First-principles data

crystal & symmetry & case & functional & remark & calculated electronic band gap [eV] & measured \\
\hline
Sn$_2$S$_3$Se & P2$_1$/m & - & DFT (LDA) & - & 0.67 & - \\
Ni$_3$MgK$_4$F$_{12}$ & Im$\bar{3}$m & - & r2SCAN0 & not the ground state & 7.32 & - \\
SnGeS2 & Cm & (010) surface, 5.8 Å film & DFT-PBEsol & - & 0.33 & - \\
Rb2PtI6 & Fm-3m & (111) surface, 12.9 Å film & HSE06@PBE & - & 1.40 & bulk Rb2PtI6 (Fm-3m): band gap = 1.33 eV (powder) \\
In$_3$AlSc$_2$N$_6$ & C2/m & - & DFT-r2SCAN & - & 2.77 & - \\
AlBaSiH & P3m1 & (11$\bar{2}$0)-oriented surface, film 10.8 angstroms in thickness & DFT-r2SCAN & - & 0.67 & - \\
ZnMgO$_2$ & Cm & - & HSE06@PBE & - & 3.58 & ZnMgO2 (alloy, P63mc): band gap = 4.5 eV (film) \\
TiS & - & slab model of the (11$\bar{2}$0) surface, roughly 8 Å in thickness, outermost S sites occupied by O & BLYP & - & 0.00 & - \\
Bi$_2$O$_2$Te & I4/mmm & (101)-oriented surface, film 3.8 angstroms in thickness & PBEsol+D3(BJ) & - & 0.95 & - \\
Cd$_2$SSe & P3m1 & (11$\bar{2}$0)-oriented surface, film 8.4 angstroms in thickness & HSE06@PBE & - & 2.57 & - \\
Bi$_2$Sb$_2$S$_3$Te$_3$ & Cm & - & PBE+D3(BJ) & - & 0.46 & - \\
YAlO3 & Pnma & (100) surface, 8.0 Å film & PW91 & - & 3.56 & - \\
CdSrGeTe$_4$ & - & slab model of the (100) surface, approximately 13 Å thick, indexed in the ordered unit cell, with Se on the outermost Te sites & HSE06@PBE & - & 1.26 & - \\
Ge$_2$N$_2$O & Cmc2$_1$ & - & DFT-HSE06 & - & 4.38 & - \\
chalcopyrite AgInSe2 & I-42d & (110) surface, 13.1 Å film & DFT-r2SCAN & - & 1.17 & bulk AgInSe2 (chalcopyrite, I-42d): band gap = 1.2 eV (298 K) \\
CdI2-type SnSe$_2$ & - & 2D slab, layer count 3 & HSEsol & - & 1.25 & bulk SnSe2 (CdI2 type, P-3m1): band gap = 0.97 eV (single crystal, 300 K, indirect, forbidden transitions, optical absorption edge) \\